Computed values

With r2SCAN+rVV10, we obtain for BrSW (F-43m) a net spin moment of 0.00 μB per atom. Calculations on Al4N4OZn (R3m) with DFT (r2SCAN) yield a rigidity modulus of 100 GPa and a modulus of elasticity in tension of 256 GPa. With r2SCAN+rVV10, we obtain for CdOPb2 (I4/mmm) a formation energy of -0.61 eV/atom. With r2SCAN+rVV10, we obtain for GeInPSi (Pmc21) a min. optical phonon freq. (Γ point) of 56 cm-1, a maximum phonon frequency ω_max at Γ (with NAC) of 479 cm-1 and a dielectric factor 1/ε∞ − 1/ε0 in the Fröhlich coupling of 0.0096. With DFT (r2SCAN), we obtain for the (100) surface of BrF5Sr (P-1) a specific surface energy of 0.19 J/m². With DFT (r2SCAN), we obtain for the (150) surface of Ta3Re2B2 (Cmmm) a workfunction of 5.00 eV. With DFT (r2SCAN), we obtain for B12Ta3W2 (Immm) a bulk modulus B_0 of 304 GPa. Calculations on As4Ga2SiZn (I-42m) with a photodiode's simulation (drift-diffusion, with HSE06's gap and carriers and r2SCAN's spectrum) yield a bandwidth × quantum efficiency of 0.00 GHz and a quantum efficiency η at λ = 850 nm of 0.00 %. With strained cells' levels (r2SCAN, without spin-orbit coupling), we obtain for perovskite barium stannate a DP constant for holes of 2.4 eV. Calculations on F3MgO3SnV (P21) (temperature: 300) with Boltzmann equation in the hybrid HSE06 yield an average fractional linewidth Γ/ω at room temperature from the HSE06 phonon BTE of 1.40 % and a relative weight of the Wigner coherence term in κ_lat at room temperature (BTE with the HSE06 hybrid functional) of 5.74 %. Calculations on GeHg2Te4 (Pc) with DFT (r2SCAN) yield an electronic dielectric permittivity ε_el (r2SCAN meta-GGA) of 12.39. Calculations on Al4As7Ga2LiSn (R3m) with DFT (r2SCAN) yield a bulk modulus B_0 of 58 GPa. With Boltzmann equation in the hybrid HSE06, we obtain for B2BaO6Sn (R-3) a relative weight of the Wigner coherence term in κ_lat at room temperature (BTE with the HSE06 hybrid functional) of 5.17 %, a maximum-to-minimum directional phonon thermal conductivity ratio at room temperature from HSE06 of 2, a κ_L along the lowest-κ_L direction (HSE06, 300 K) of 2.77 W m-1 K-1, a mean phonon Γ/ω (HSE06, 300 K) of 2.1 % and an average lattice thermal conductivity at room temperature from the Boltzmann transport equation (HSE06) of 4.61 W m-1 K-1. In the lab, it shows a thermal conductivity of 5.3 W/(m K) (dolomite type, ceramic). With AMSET without the carriers' screening of phonons (r2SCAN's bands fitted to HSE06's, with spin-orbit coupling), we obtain for Ca3Zn3Sb4 (I-43d) (temperature: 300, bands: hse06, carriers: electrons, doping: 19) an n-type Seebeck coefficient S (10¹⁹ cm⁻³, 300 K, AMSET) of -240 uV/K, an AMSET-calculated power factor (PF) at room temperature, maximised over electron concentration of 35.9 μW/(cm K²), an AMSET-calculated best-axis power factor (PF) at room temperature, maximized over electron concentration of 35.9 μW/(cm K²), an AMSET n-type PF_best/PF_worst at room temperature and the optimal doping for the best axis of 1.0 and a zT_max (n-type, 300 K, assumed κ_lat) of 0.65. Calculations on AlPdSi (F-43m) with DFT (r2SCAN) yield a bulk modulus B_0 of 141 GPa. With DFT (r2SCAN), we obtain for Be38HfLi4Lu2Pt9 (P3m1) a bulk modulus B_0 of 143 GPa. Calculations on LiOSr (P4/nmm) with DFT-PBEsol yield a theoretical density of 3.44 g/cm3, a formation energy with respect to competing phases of 13 meV per atom and a total density of states (TDOS) at E_F of 0.18 per eV per atom. With DFT (r2SCAN), we obtain for OSeSi (P21/c) a formation energy of -1.69 eV/atom. Calculations on tungsten disilicide (WSi2) (Fddd) (ISPIN = 1) with DFT (r2SCAN) yield a theoretical density of 9.95 g/cm3, a cohesive energy per atom of 5.95 eV/atom and a total density of states (TDOS) at E_F of 0.232 per eV per atom. Experiment gives WSi2 (I4/mmm) a density of 9.86 g/cm³. Calculations on AlO3Rh (R3m) with DFT (r2SCAN) yield a lattice thermal conductivity κ_a at room temperature from r2SCAN BTE calculations of 111.92 W m-1 K-1, a lattice contribution to the thermal conductivity along b at room temperature (Boltzmann transport, r2SCAN meta-GGA) of 111.92 W m-1 K-1, a lattice thermal conductivity along the c axis at room temperature (BTE, r2SCAN) of 47.58 W m-1 K-1, a mean free path above which phonons carry half of the heat at room temperature (Boltzmann transport, r²SCAN) of 116.7 nm, a Tr(κ_L)/3 of the isotopically pure material at room temperature (BTE, r2SCAN functional) of 90.58 W m-1 K-1 and a fractional four-phonon contribution to the inverse lifetime of heat-carrying phonons at room temperature from Boltzmann transport theory at the r2SCAN level of 1.9 %. With r2SCAN+rVV10, we obtain for Ge4O3F9 (R3) (remark: the magnetic order is undecided) a largest atom-resolved magnetic moment of 0.14 μ_B, a magnetization of 0.06 T and an absolute value of the spin polarization at E_F of 45 %. With r2SCAN+rVV10, we obtain for Na2S3Sn (C2/m) an energy separation to the next conduction band at the CBM of 0.72 eV, a minimum VB1–VB2 splitting over states near the VBM of 0.01 eV, a smallest principal effective mass of holes of 0.83 m₀, a m_h* along the heaviest direction of 4.43 m₀, an energy separation between the VBM and the opposite-spin valence band edge of 0.00 eV and an energy separation to the next band at the valence band maximum of 0.36 eV. Calculations on BSTi2 (P63/mmc) with DFT (r2SCAN) yield a bulk modulus B_0 of 161 GPa. With Boltzmann equation in PET-MAD, on a structure that the potential relaxed and DFT didn't, we obtain for PbPdZr (F-43m) (temperature: 300) a directionally averaged lattice contribution to the thermal conductivity at room temperature (MLFF + BTE) of 10.84 W m-1 K-1, a lattice thermal conductivity (LTC) along the highest-LTC direction, MLFF-based BTE, 300 K of 10.84 W m-1 K-1, a κ_L along the lowest-κ direction at room temperature (MLIP, BTE) of 10.84 W m-1 K-1, a highest-to-lowest directional ratio of lattice thermal conductivity κ_l at room temperature obtained by solving the BTE with a machine learning potential (MLP) of 1.00, an isotropic average of κ_l at room temperature in the absence of isotopic disorder (MLFF-based Boltzmann transport calculation) of 10.98 W m-1 K-1 and a phonon ⟨Γ/ω⟩ at room temperature (MLIP, BTE) of 0.62 %. Calculations on vanadium monosulfide (VS) (P63/mmc) with DFT (r2SCAN) yield a volume of 15.7 Å^3/atom. When it is measured, the volume is 14.21 Å³/atom (diffraction). Calculations on Al6Ca6Ga6Hf6La6O48SbSc (R-3) with r2SCANh yield a net spin moment of 0.00 μB per atom. Calculations on Mo2Si6Ti (Fmmm) with DFT (r2SCAN) yield a volume of 13.6 Å^3/atom. Calculations on VB2 (I41/amd) with DFT (r2SCAN) yield a net spin moment of 0.00 μB per atom. With r2SCANh, we obtain for ilmenite-type ZnTiO3 (R-3) a volume of 10.2 Å^3/atom. With phonons at Γ and the response to a field (r2SCAN+rVV10), we obtain for Te5S (C2) (temperature: 900, bands: hse06, carriers: electrons, doping: 19) a low-frequency dielectric constant used as input to AMSET of 30.1 and a ħω_po of 14 meV. With r2SCAN+rVV10, we obtain for the (10-17) surface of Bi4NiTe3 (R3m) (ISPIN = 1) (remark: perhaps lowered by a distortion) a specific surface energy of 0.37 J/m². Calculations on Hf3LiN4 (I4/mmm) with DFT (r2SCAN) yield a volume of 11.1 Å^3/atom.